DFT results

Al3Sc2B3N8 [Pm] by DFT (r2SCAN) -> average volume per atom 9.5 A^3/atom
CuMn5Se6 [R-3] by MACE-MPA-0 (machine-learned potential) (remark: not the ground state) -> average volume per atom 19.7 A^3/atom
MoW3Ge3Si5 [P4mm], +2.4% biaxial strain in the (001) plane by DFT-PBEsol -> average volume per atom 14.5 A^3/atom
ZnCdO2 [P3m1], -2% biaxial strain in the (0001) plane by PET-OMat-S (machine-learned potential) -> average volume per atom 14.3 A^3/atom
YbNaS2 [R-3m], -2% uniaxial strain along [0001] by DFT-PBEsol -> average volume per atom 21.0 A^3/atom [expt.: unstrained YbNaS2 (R-3m): volume = 22.07 Å³/atom (diffraction)]
rock-salt titanium nitride by DFT-PBE -> average volume per atom 9.6 A^3/atom [expt.: volume = 9.49 Å³/atom (diffraction)]
Ga2ScBN4 [P3m1] by MACE-MPA-0 (machine-learned potential) -> average volume per atom 10.9 A^3/atom
Mo2CoCu [Pmm2], at 8 GPa by SevenNet-0 (machine-learned potential) -> average volume per atom 12.9 A^3/atom
Ga8As7P [P3m1], -1.6% biaxial strain in the (0001) plane by GFN1-xTB (tight binding) -> average volume per atom 23.2 A^3/atom
Y12Cr6In [R-3] by DFT-PBE -> average volume per atom 26.3 A^3/atom
AlGa2P3 [Cmc21], +2.4% biaxial strain in the (100) plane by DFT-PBEsol -> average volume per atom 20.9 A^3/atom
InAl2Sb3 [I-4m2] by PET-OMAD-S (machine-learned potential) -> average volume per atom 30.8 A^3/atom
Zn3Ge3P4Br4 [Imm2] by DFT-PBE -> average volume per atom 24.6 A^3/atom
Mn2CuAgAs2 [Pm], +1.5% uniaxial strain along [100] by DFT-PBE -> average volume per atom 16.2 A^3/atom
SiTi [Fm-3m] by CHGNet 0.3.0 (machine-learned potential) -> average volume per atom 16.1 A^3/atom
K5F3Cl2 [R-3m], at 3 GPa by DFT-PBEsol -> average volume per atom 20.8 A^3/atom